Computed values

Rb₂B₂S₇ in C2/c; r2SCAN+rVV10 shifted to the HSE06 gap; long-wavelength refractive index 2.04; ion-clamped dielectric constant 4.16; n(589 nm) 2.10; long-wavelength Δn 0.289; Δn(589 nm) 0.332; Abbe number 22
VW₂MnB₄ in Pmm2; r²SCAN; shear modulus 215 GPa; Young's modulus 521 GPa; Poisson's ratio ν 0.21; density 11.2 g/cm^3; bulk modulus (K) 301 GPa; A_U 0.08
Ti₃Sn₂O₁₀ in Cmm2; HSE06; calculated smallest direct gap 3.40 eV; calculated E_gap with SO coupling 3.41 eV; calculated lowest direct energy gap with spin–orbit effects 3.41 eV
NbNi₁₂Ge₃ in P4/mmm; r²SCAN; Ge 4p orbital occupancy per atom 3.1; barycentre of the filled part of the Ge 4p band referenced to the Fermi energy -5.10 eV
Sr₂ZnIn₂ in C2/m; r²SCAN; mean net atomic charge of Sr from Bader analysis 1.32 e; mean net atomic charge of Zn from Bader analysis -0.58 e; mean net atomic charge of In from Bader analysis -1.03 e
Mg₂PdAg in P4/mmm; r²SCAN; mean net atomic charge of Mg from Bader analysis 1.57 e; mean net atomic charge of Pd from Bader analysis -1.82 e; mean net atomic charge of Ag from Bader analysis -1.32 e
AgOF2 in C2; r2SCAN+rVV10; second-order elastic constant C44 21.2 GPa; second-order elastic constant C55 2.7 GPa; second-order elastic constant C66 7.9 GPa; second-order elastic constant C15 0.6 GPa; second-order elastic constant C25 0.0 GPa; second-order elastic constant C35 -5.0 GPa
CaRu4P12 in Im-3; r²SCAN; mean net atomic charge of Ca from Bader analysis 1.47 e; mean net atomic charge of Ru from Bader analysis 0.05 e; mean net atomic charge of P from Bader analysis -0.14 e
Na₂Pb₃Te₄ in C2/m; r2SCAN+rVV10 shifted to the HSE06 gap; long-wavelength refractive index 3.13; ion-clamped dielectric constant 9.80; n(589 nm) 4.09; long-wavelength Δn 0.592; Δn(589 nm) 1.399; direct-transition absorption onset at α = 1 × 10⁴ cm⁻¹ 2.00 eV
RbK₃Tl₄Br₈ in R3̄m; HSE06; calculated band-gap energy 4.0 eV
LaY₃Co₈P₈ in P4/mmm; r²SCAN; heat of formation -1.0 eV per atom
Pd₁₆Se₇ in I4̄3m; r²SCAN; absorption cross section per particle volume (C_abs/V) for a small sphere immersed in water, 400 to 700 nm 19 μm²/μm³; absorption cross section per particle volume (C_abs/V) for a small sphere immersed in water, 700 to 1350 nm 5.4 μm²/μm³
Ti₄AlC₂ in Cmcm; r²SCAN; plasma energy 2.48 eV; rms band velocity at the Fermi level 2.67 ×10⁵ m/s; figure of merit ρ_0λ 23.3 ×10⁻¹⁶ Ω m²; minimum plasma energy ħω_p 2.03 eV; ħω_p (max) 2.86 eV; product of bulk resistivity and mean free path (ρ_0λ) along the optimal axis 18.7 ×10⁻¹⁶ Ω m²
Sr₂NiPdGa₄ in Amm2; r²SCAN; ρ × λ (worst axis) 25.1 ×10⁻¹⁶ Ω m²
Au9Zn4 in I4/m; r²SCAN; V/N 16 A^3/atom
Ni2Pt2Cu in Immm; r²SCAN; density of states at the Fermi level 0.75 per eV per atom
BaIrSbO₆ in P312; r²SCAN; electron effective mass m_n* (density of states) 27 mₑ; effective DOS N_c (T = 300 K) 3.6e+21 cm⁻³; E(next same-spin CB) − E(lowest CB) 0.00 eV; effective mass of a hole (m*_h) 2.6 mₑ; hole DOS effective mass 4.7 mₑ; N_V (300 K) 2.6e+20 cm⁻³
Pd9AgZn2 in P4/mmm; r²SCAN; heat of formation -0.2 eV per atom
LiAm₂O₃ in Immm; r²SCAN; EFG tensor eigenvalue V_zz for Li -0.45 ×10²¹ V/m²; EFG asymmetry parameter η at the Li site 0.98; magnitude of the Li quadrupole coupling constant 0.434 MHz; highest Li NQR frequency 0.249 MHz
AgTe in C2/m; r2SCAN+rVV10; absorption cross section per particle volume (C_abs/V) for a small sphere immersed in water, 400 to 700 nm 9.7 μm²/μm³; absorption cross section per particle volume (C_abs/V) for a small sphere immersed in water, 700 to 1350 nm 11 μm²/μm³
AgPdAs₂O₇ in C2; r²SCAN; second-order elastic constant C46 -15.8 GPa
Y₅Sn in Cmmm; r²SCAN; partial DOS of Y 4d states at E_F per eV and Y atom 0.98; partial DOS of Sn 5s states at E_F per eV and Sn atom 0.017; partial DOS of Sn 5p states at E_F per eV and Sn atom 0.17
MgIrZnSi in P6̄m2; r²SCAN; interband imaginary permittivity ε″ at 3 eV 11; interband imaginary permittivity ε″ at 5 eV 9.8
Sr₃Fe₃NbSi₂O₁₄ in P321; HSE06; size of the largest magnetic moment inside any iron atomic sphere 3.86 Bohr magnetons; size of the largest magnetic moment inside any oxygen atomic sphere 0.16 Bohr magnetons; vs experimental value: ordered moment 3.87 μB (for Fe, 1.8 K, neutron powder diffraction)